Simulation summary

Hf2ZrSnO8 in C2/m by MACE-MPA-0 (machine-learned potential) → Hill shear modulus 96.38 GPa, aggregate Young's modulus Y (VRH) 255.1 GPa, νH 0.323, longitudinal wave speed cL in a polycrystal 6.530 km/s, speed of sound (shear waves, polycrystal) 3.338 km/s, θD^el 498.9 K
Ba2STe in #166 by r2SCAN → average volume per atom 38.2 Å3/atom
bridgmanite (magnesium metasilicate) by MACE-MPA-0 (machine-learned potential) → ΔE (vs. Pbcn phase) 230.6 meV atom⁻¹
B3NP2, 2D slab by PBEsol → a 5.154 Å, average distance from each atom to its closest neighbor 1.592 Å, thickness between the outermost atoms 0.000 Å
vacancy-ordered double perovskite potassium bromoplatinate, sheared by +3.6% between the [110] and [001] axes by TASK → orientationally averaged effective hole mass (harmonic average) 1.221 m0
AlCN2Ta2 in #6 by MACE-MPA-0 (machine-learned potential) → average volume per atom 11.2 Å3/atom
Na2NbSe6Ta in #146 by r2SCAN → average volume per atom 24.8 Å3/atom
LuAgSb4O12 in P-1 by vdW-DF-C09 (remark: doubtful) → near-Fermi-level density of states (DOS, window half-width ≈ 0.4 eV) 0.063 states/eV per atom
B6Co21Zr2 in #225 by PBE → highest spin magnetic moment among all atomic sites 1.630 Bohr magnetons
Ca3Mn2O7 in #63, ε_[001] = -2.4%, uniaxial by PBE → orientationally averaged effective hole mass (harmonic average) 2.247 m0, highest spin magnetic moment among all atomic sites 2.389 Bohr magnetons, total energy per atom referenced to zero strain 4.603 meV atom⁻¹, uniaxial stress (+ tensile, − compressive) -5.420 GPa
GeN8Si2Sn3 in #6 by MACE-MPA-0 (machine-learned potential) → average volume per atom 13.8 Å3/atom
Cd2S3SeZn2 in #156 by PBEsol → orientationally averaged effective hole mass (harmonic average) 0.338 m0, Hill shear modulus 22.07 GPa, aggregate Young's modulus Y (VRH) 59.39 GPa, elastic stiffness constant C11 90.46 GPa, elastic stiffness constant C12 49.13 GPa
In3GaS4 in I422, at 0.5 GPa by PBE0@PBE → calculated E_gap 1.27 eV
zinc-blende InP in F-43m by PBEsol → average volume per atom 25.4 Å3/atom; vs measured: volume = 25.03 Å³/atom (diffraction)
AgCo in #65 by PET-OMat-S (machine-learned potential) → average volume per atom 14.7 Å3/atom
AgBrClNa in #156 by PET-OMat-S (machine-learned potential) → min. optical phonon freq. at Γ (imag. as negative) 23.25 cm^-1